We ran r²SCAN on Zr₂ZnN [Cmcm] and found that its volume is 15.6 Å³ per atom.

We ran vdW-DF3-opt2 on TiN [P6̄2m] and found that its density of states within about 0.4 eV of the Fermi level is 0.679 states/eV per atom.

When LiPdCu₆ [P4/mmm] (superlattice with a 1 + 1 repeat) is calculated with r²SCAN, the density of states within about 0.4 eV of the Fermi level is 0.263 states/eV per atom.

We ran GGA-PBEsol on CdHgS2 [P4/nmm] (2 + 2 superlattice) and found that its volume is 20.1 Å³ per atom.

When MgP₂ [I4₁22] is calculated with GGA-PBEsol, the bulk modulus is 48 GPa.

We ran GGA-PBEsol on Heusler Co2MnGa [Fm-3m] and found that its formation energy is -0.25 eV per atom. Experimentally, it has a formation enthalpy of -120 kJ/mol (powder, 298 K, high-temperature direct synthesis calorimetry).

When Zr₂C [P3̄m1] is calculated with rSCAN, the formation energy is -0.75 eV per atom.

We ran SevenNet-l3i5 (machine-learned potential) on DyCuOSe [P4/nmm] and found that its formation energy is -1.98 eV per atom.